Calculated properties

Crystal & Space group & Case & Functional & Remark & V/N [Å³ per atom] & observed \\
\hline
rhombohedral F6FeIn & #166 & - & optPBE-vdW & not the ground state & 12 & - \\
tetragonal Al4As4InSb & #119 & +2.4% biaxial strain in the (001) plane & PBEsol & - & 26 & - \\
rhombohedral Sc8Se3Si4Te & #166 & - & GAM & - & 21 & - \\
BaSrGa6AlIn & Imm2 & -1% biaxial strain in the (010) plane & PET-MAD-S 1.6 (machine-learned potential) & - & 23 & - \\
hexagonal GaGd2Tc & #185 & - & PBE+U & - & 23 & - \\
tetragonal AgInSe2 & #84 & - & PBEsol & doubtful: it relaxed to a cell whose proportions differ from the given one's by over 8% & 32 & AgInSe2 (I-42d): volume = 27.27 Å³/atom (diffraction) \\
tetragonal La3Si2 & #127 & - & PET-OMat-S (machine-learned potential) & - & 28 & - \\
hexagonal GePtZn2 & #194 & +3% biaxial strain in the (0001) plane & r2SCAN & - & 17 & - \\
Mg8Si3GeO16 & Pm & - & PBEsol & - & 11 & - \\
tetragonal Ca4ClPSe2 & #139 & - & SCAN+rVV10 & - & 25 & - \\
trigonal La2ScSe9Y3 & #156 & - & SevenNet-0+D3(BJ) (machine-learned potential) & - & 26 & - \\
tetragonal Pt4S & #114 & - & r2SCAN & - & 15 & - \\
orthorhombic AgAl3 & #59 & - & r2SCAN & - & 16 & - \\
MgHg3Se4 & Pmm2 & - & PBEsol & - & 28 & - \\
rhombohedral Al3Co2Fe3 & #160 & - & MACE-MPA-0 (machine-learned potential) & - & 12 & - \\
cubic Se2Sn & #227 & - & SevenNet-l3i5 (machine-learned potential) & - & 28 & Se2Sn (P-3m1): volume = 25.74 Å³/atom (diffraction) \\
triclinic AuCuIn2Pd6 & #2 & - & PET-OMat-S (machine-learned potential) & - & 16 & - \\
orthorhombic CdMg3S3Se & #38 & - & r2SCAN & - & 24 & - \\
cubic Cd3Tm & #221 & - & PBEsol+U & - & 23 & Cd3Tm (Cmcm): volume = 22.60 Å³/atom (diffraction) \\
tetragonal Ge3Pd2Zr & #139 & - & PET-OMat-S (machine-learned potential) & - & 18 & - \\
orthorhombic Co3NiSi4Zr2 & #21 & - & PET-OMat-S (machine-learned potential) & - & 14 & - \\
hexagonal GaNTi2 & #194 & +1.6% uniaxial strain along [1-100] & HSE06 & - & 13 & - \\
tetragonal Ga2SnTe & #122 & +3% uniaxial strain along [100] & r2SCAN & - & 30 & - \\
tetragonal Mg5Pd4Pt & #123 & - & PBEsol & - & 15 & - \\
orthorhombic Ge4NbTi2Zr3 & #38 & - & r2SCAN & - & 18 & - \\
hexagonal Al6Ga2Mn & #189 & +2% uniaxial strain along [0001] & r²SCAN+rVV10 & - & 15 & - \\
Cs4Pb2Cl4IBr3 & Amm2 & - & r2SCAN & - & 42 & - \\
TeO2 & Ima2 & - & r2SCAN & - & 17 & TeO2 (P41212): volume = 14.70 Å³/atom (diffraction) \\
monoclinic Co4Ge4TaV3 & #9 & - & MACE-MPA-0 (machine-learned potential) & - & 13 & - \\
orthorhombic In2Te & #63 & at 2 GPa & r2SCAN & - & 29 & - \\
tetragonal Al4MgPd5 & #123 & -1% biaxial strain in the (100) plane & r2SCAN & - & 14 & - \\
NiAs-type MgTe & - & +1% uniaxial strain along [1-100] & MACE-MPA-0+D3(BJ) (machine-learned potential) & - & 25 & unstrained MgTe (P63mc): volume = 33.00 Å³/atom (diffraction) \\